Computed values

According to PET-OMAD-S (machine-learned potential), Sc<sub>3</sub>BN<sub>4</sub> in P-6m2 has a mean atomic volume of 12.1 Å³ per atom.
At the r2SCAN level, Ni2Cu3Ag3Al2 in Pm shows a mean atomic volume of 13.8 Å³ per atom.
At the PBEsol level, Ca<sub>5</sub>Au<sub>4</sub>Tl in P4/mmm shows a mean atomic volume of 23.8 Å³ per atom.
At the HSE12 level, Ni<sub>7</sub>Al in I4/mmm (remark: doubtful: the cell isn't fully relaxed) shows a mean atomic volume of 11.1 Å³ per atom.
According to r2SCAN+D3(BJ), TlGaSTe in P3m1 has a mean atomic volume of 28.9 Å³ per atom.
According to r2SCAN, Co<sub>5</sub>Ni<sub>3</sub> in I-4m2 has a mean atomic volume of 10.6 Å³ per atom.
At the r2SCAN level, Ti3SiC in Pm-3m shows a mean atomic volume of 13.9 Å³ per atom.
At the PBEsol level, Ga<sub>3</sub>Al<sub>5</sub>Sb<sub>7</sub>As in R3m shows a mean atomic volume of 28.2 Å³ per atom.
According to r2SCAN, Ta<sub>3</sub>TiC<sub>2</sub>Ge<sub>2</sub> in P3m1 has a mean atomic volume of 13.9 Å³ per atom.
According to rev-vdW-DF2, ordered InSe<sub>0.5</sub>S<sub>0.5</sub> in P-6m2 (ε<sub>biax</sub> = +2% in the (0001) plane) has a mean atomic volume of 29.2 Å³ per atom.
At the PBEsol level, Sc3Ni in Cmcm (-3% biaxial strain in the (001) plane) shows a mean atomic volume of 19.3 Å³ per atom.
According to r2SCAN, Mg2Zn6SeSTe6 in Cm, monoclinic has a mean atomic volume of 27.6 Å³ per atom.
At the EAM (force field) level, Fe5Pt4Ni in Pmmm (+1.2% biaxial strain in the (001) plane) shows a mean atomic volume of 12.6 Å³ per atom.
According to r2SCAN, Zr<sub>2</sub>Si<sub>5</sub>C<sub>4</sub>Ge<sub>3</sub> in R3m (under 1 GPa) has a mean atomic volume of 15.7 Å³ per atom.
At the MACE-MPA-0 (machine-learned potential) level, α-B<sub>2</sub>O<sub>3</sub> (uniaxial strain ε = +1.5% along [0001]) shows a mean atomic volume of 10.3 Å³ per atom. As measured, unstrained B2O3 (P3121) has a volume of 9.05 Å³/atom (diffraction).
According to r2SCANh, BaNb6O16 in Amm2 has a mean atomic volume of 13.1 Å³ per atom.